Calculated properties

* Ge2 Si3 Sn1 (Cm, monoclinic): PET-OMat-S (machine-learned potential) volume 24 Å^3/atom
* As1 P1 Sn1 Zn1 (Cc, monoclinic): optB88-vdW volume 25 Å^3/atom
* MgHg3Te4 (I-42m): PBEsol volume 34 Å^3/atom
* Ge1 Mo1 Si5 W2 (Cm, monoclinic): PBEsol volume 14 Å^3/atom
* Co3 Si1 (P6$_{3}$/mmc, hexagonal): r²SCAN+rVV10 volume 10 Å^3/atom
* C1 N1 Nb2 (Imm2, orthorhombic): PBEsol volume 11 Å^3/atom
* ScInN2 (Pmmn): PBEsol volume 12 Å^3/atom
* Hf1 Te2 (P$\bar{3}$m1, trigonal): LDA volume 28 Å^3/atom
* Al1 B1 In2 Sb4 (Pm, monoclinic): PBE volume 30 Å^3/atom
* Mg5 O6 Zn1 (P$\bar{4}$m2, tetragonal): rigid-ion Morse (force field) volume 15 Å^3/atom
* O3 Tl1 V1 (Pbcm, orthorhombic): PBEsol volume 16 Å^3/atom
* sinoite (Si$_{2}$N$_{2}$O): MACE-MPA-0+D3(BJ) (machine-learned potential) volume 12 Å^3/atom; vs measured: volume 11.76 Å³/atom (diffraction)
* GaAlO3 (R3c): PBEsol volume 9 Å^3/atom
* beta-quartz GeO2 (P6222): SevenNet-0+D3(BJ) (machine-learned potential) volume 17 Å^3/atom; vs measured: GeO2 (P42/mnm): volume 9.26 Å³/atom (diffraction)
* Ge1 P4 Si1 Zn2 (I$\bar{4}$, tetragonal): PBE volume 20 Å^3/atom
* Ag6 Cu1 Li1 O4 (I222, orthorhombic): PBE volume 15 Å^3/atom